DFT results

| compound | space group | case | functional | remark | result | lab value |
|---|---|---|---|---|---|---|
| ordered Ag5Te2Se0.5S0.5 | #5 | under an applied pressure of 1.5 GPa | r2SCAN meta-GGA | - | cell parameter a 4.565 Å; cell parameter along the b axis 13.49 Å; length of lattice vector c 12.86 Å; mass per unit volume 7.135 g/cc; avg. NN distance r$_{NN}$ 2.615 Å; min. Te–1NN distance 2.715 Å | - |
| orthorhombic Ag$_2$SeSiTe$_2$ | Cmc2$_1$ | - | PET-OMat-S+D3(BJ) (machine-learned potential) | without LO-TO splitting | highest Γ-point phonon frequency 387 1/cm | - |
| monoclinic Ca$_2$Ga$_4$LaSi$_4$Y | C2/m | - | r2SCAN meta-GGA | - | volume 21.5 Å³ per atom | - |
| tetragonal La$_2$Pt$_3$RhSn$_4$ | P$\bar{4}$m2 | at 6 GPa | HSE06 hybrid DFT | - | calculated VBM–CBM gap 0.00 eV | - |
| hexagonal Al$_3$Co$_2$PdZr$_3$ | P$\bar{6}$2m | - | r2SCAN meta-GGA | - | N(E) within ~0.2 eV of E$_F$ 0.509 states/eV per atom | - |
| α-lead(II) oxide | - | -1% uniaxial strain along [110] | DFT-LDA | - | volume 18.7 Å³ per atom | unstrained PbO (P4/nmm): volume = 19.64 Å³/atom (diffraction) |
| orthorhombic AgLa$_2$Mg$_4$Pt | Amm2 | - | PET-OMAD-S (machine-learned potential) | - | volume 23.7 Å³ per atom | - |
| MnAu7 | I4/mmm | - | GGA-PBEsol | - | N(E) within ~0.4 eV of E$_F$ 0.412 states/eV per atom; Γ-point frequency of the computational cell's topmost phonon branch 161.7 1/cm; max. atomic spin moment m$_s$ 4.213 μB | - |
| TaNbN | P4/nmm | - | PET-OMat-S (machine-learned potential) | without LO-TO splitting | highest Γ-point phonon frequency 576 1/cm | - |
| monoclinic InSbSe$_2$ | C2/m | - | GGA-PBEsol | - | volume 29.6 Å³ per atom | - |
| tetragonal BiPTl$_2$ | I$\bar{4}$2d | +1.5% shear strain between [001] and [110] | HSE06 hybrid DFT | - | calculated VBM–CBM gap 0.00 eV | - |
| trigonal Al$_3$As$_3$InSb | P3m1 | - | HSE06 hybrid DFT | - | volume 25.7 Å³ per atom | - |
| monoclinic Ag$_5$In$_4$Ni | C2/m | - | PET-OMat-S (machine-learned potential) | - | volume 21.3 Å³ per atom | - |
| tetragonal CdMgS$_2$ | I$\bar{4}$2d | - | r2SCAN meta-GGA | - | calculated VBM–CBM gap 2.71 eV | - |
| tetragonal AgAlMg$_2$S$_4$ | I$\bar{4}$ | - | DFT-LDA | doubtful: it includes the strain energy of another functional's geometry | energy relative to the I$\bar{4}$2m ordering 9.432 meV/atom | - |
| tetragonal CdNiSc$_2$ | P4/mmm | - | GGA-PBEsol | - | volume 18.2 Å³ per atom | - |